DFT results

| Formula | Symmetry | System | Method | Result | expt. |
|---|---|---|---|---|---|
| MoNbSe₄ | P6̄m2, no. 187 | at a pressure of 2 GPa | GFN1-xTB (tight binding) | density of states within about 0.2 eV of the Fermi level 0.789 states/eV per atom | - |
| CdSnO2 | P4mm | on the lattice of PbSnO2 | rev-vdW-DF2 | lowest optical phonon at the zone centre (negative if imaginary) 112.5 cm⁻¹ | - |
| ordered Hf₀.₅Zr₀.₅W₀.₅Mo₁.₅ | R3m, no. 160 | - | DFT (PBEsol) | lowest optical phonon at the zone centre (negative if imaginary) 131.3 cm⁻¹ | - |
| FeCoNi₂ | F4̄3m, no. 216 | - | SevenNet-0 (machine-learned potential) | bulk modulus 135 GPa | - |
| ScGaAl₂O₆ | R3, no. 146 | - | DFT (PBE) | lowest optical phonon at the zone centre (negative if imaginary) 180.9 cm⁻¹ | - |
| InSe | - | sheet | RPBE | electron affinity 4.54 eV | - |
| 1T-chromium disulfide | - | - | HSE06 hybrid DFT | theoretical band gap 0.00 eV | - |
| Li₂NbBiO₆ | R3̄, no. 148 | - | DFT (PBE) | static permittivity 45.2 | - |
| BaPbFeBiO₆ | F4̄3m, no. 216 | ferromagnetic configuration | DFT (PBEsol) | energy of formation -1.49 eV/atom | - |
| ordered W₀.₅Mo₀.₅SeTe | P3m1, no. 156 | at a pressure of 1 GPa | PBE+D3(BJ) | change in volume -1.843 % | - |
| GePb₃C₃Sn | P3m1, no. 156 | - | optB86b-vdW | density of states within about 0.2 eV of the Fermi level 0.212 states/eV per atom | - |
| hexagonal pentamolybdenum trisilicide | - | -3% [0001] uniaxial strain | r2SCAN meta-GGA | volume 14.2 Å³/atom | unstrained Mo5Si3 (I4/mcm): volume 14.17 Å³/atom (diffraction) |